First-principles data

Na₂Be₃Al₂F₁₄ in #4 | r2SCAN+rVV10 | static relative permittivity 3.8
BaNiO3-type BaZrSe₃ | HSE06 hybrid DFT | calculated Eg^dir 0.07 eV
LiTe₃ in #139 | r2SCAN+rVV10 | calculated band-gap energy 0.00 eV
PdPt2In2Sn in Cmmm | r2SCAN+rVV10, from the Fermi surface | average unscreened plasma frequency 5.50 eV
NbAs in I41md | vdW-DF3-opt2 | volume 17.5 Å3/atom; vs experiment: volume = 17.39 Å³/atom (diffraction)
ordered Rb₀.₂₅Li₀.₇₅F in #190 | r2SCAN meta-GGA | volume 14.5 Å3/atom
Y₃Rh₂Si₃ in #63 | r2SCAN+rVV10 | largest principal value of the plasma frequency tensor 2.82 eV | intermediate-to-minimum plasma frequency ratio 1.1
MgTi₃N₄ in #221 | r2SCAN meta-GGA | minimum plasma energy over polarizations 5.62 eV | solar absorptance αs (flat surface) 48 % | visible light transmittance of a film 200 nm thick 4 % | ratio of the second-largest to the largest principal plasma energy 1
L10 PdZn | r2SCAN+rVV10 | magnetic moment 0.00 μB/atom
Ni₂H in #224 | r2SCAN meta-GGA | volume 8.2 Å3/atom
AgAsS₂ in #9 | HSE06 hybrid DFT | calculated band-gap energy 1.02 eV; vs experiment: AgAsS2 (phase not stated): band gap = 2.11 eV (295 K, indirect, polarization parallel to crystal axis, indirect absorption edge)
VCoP in Pnma | r2SCAN meta-GGA | ρ 6.85 g cm⁻³ | ΔE vs. competing phases -165 meV per atom | E_coh per atom 5.10 eV per atom | total DOS at the Fermi energy 0.07 per eV per atom